{"compound": "La₆C₂BiSb", "space_group": "#225", "method": "WC", "V/N [Å³ per atom]": 27.6}
{"compound": "Ta₂Mn₃Al", "space_group": "#123", "system": "-2.4% (110) biaxial strain", "method": "PBEsol", "V/N [Å³ per atom]": 13.1}
{"compound": "ordered Ba₀.₅Sr₀.₅RhO₃", "space_group": "#156", "system": "+3.6% (0001) biaxial strain", "method": "r2SCAN-L", "V/N [Å³ per atom]": 15.1}
{"compound": "MoFeIr2", "space_group": "P4/mmm", "system": "+2.4% uniaxial strain along [001]", "method": "optB86b-vdW", "V/N [Å³ per atom]": 13.7}
{"compound": "rock-salt GaN", "space_group": "Fm-3m", "method": "WC", "V/N [Å³ per atom]": 9.5, "expt.": "GaN (P63mc): volume 11.52 Å³/atom (diffraction)"}
{"compound": "KHg₂PSe₄", "space_group": "#23", "method": "PBEsol", "V/N [Å³ per atom]": 27.0}
{"compound": "Li2Tl2SiS6", "space_group": "Cc", "method": "SevenNet-0 (machine-learned potential)", "V/N [Å³ per atom]": 23.7}
{"compound": "PtSn4", "space_group": "Ccce", "method": "PET-OMat-S (machine-learned potential)", "V/N [Å³ per atom]": 24.8, "expt.": "volume 23.39 Å³/atom (diffraction)"}
{"compound": "ilmenite-type ZnTiO3", "space_group": "R-3", "system": "R-3 order with 25% unlike pairs", "method": "r²SCAN", "V/N [Å³ per atom]": 10.4}
{"compound": "Zn₂HgS₂Te", "space_group": "#8", "method": "PBEsol", "V/N [Å³ per atom]": 23.8}
{"compound": "Ni₃CuAl₂", "space_group": "#156", "system": "-2.4% (112̄0) biaxial strain", "method": "r²SCAN", "V/N [Å³ per atom]": 11.5}
{"compound": "K₂Li₂SrP₂", "space_group": "#166", "method": "PBEsol", "V/N [Å³ per atom]": 29.3}